Computed values

- CsRbFe4As4 (space group Cmmm), -2.4% biaxial strain in the (100) plane: LDA net moment 0.3 μB/atom
- 3R-moly disulfide (space group R3m), external pressure of 0.5 GPa: LDA volume 17 Å³/atom; vs experimental value: MoS2 (R3m) at ambient pressure: volume = 17.68 Å³/atom (diffraction)
- In2AlAs3 (space group P3m1): PBEsol volume 26 Å³/atom
- α′-Ag3In (space group Pm-3m): PBE energy of formation 0.0 eV/atom
- Mn2ZrSnO6 (space group R3): LDA (remark: doubtful) hole mass (harmonic mean over directions) 7.069 m_e
- In5S5Cl (space group P21/m), +1.5% biaxial strain in the (001) plane: PBE (remark: doubtful: the k-points may have missed a band edge, or a crossing of bands) mean electron mass 0.52 m_e
- Ga2Al2N3As (space group P3m1): PBEsol density of states within about 0.2 eV of the Fermi level 0.139 states/eV per atom
- TiAgCoAl (space group Pmmm), keeping the TiRhCoAl lattice: LAK net moment 0.4 μB/atom
- W3NbGeSi7 (space group Cm): PET-OMat-S (machine-learned potential) lowest optical phonon at the zone centre (negative if imaginary) 98.10 cm⁻¹
- wurtzite InN (space group P63mc), +3% uniaxial strain along [0001]: PET-OMat-S (machine-learned potential) energy relative to the unstrained cell 7.382 meV/atom, uniaxial stress, positive in tension 5.175 GPa
- Ag3Bi3AuSb (space group Pmm2): PET-OMAD-S (machine-learned potential) volume 24 Å³/atom
- In2NP (space group P3m1): PBEsol energy of formation 0.0 eV/atom